How well do first-principles methods describe Ag2W2O7 (P-1)?

Volume: calculated: r2SCAN+rVV10 13.3 Å³/atom; HSE06 14.89 Å³/atom; r²SCAN 13.66 Å³/atom | lab: 13.88 Å³/atom (diffraction)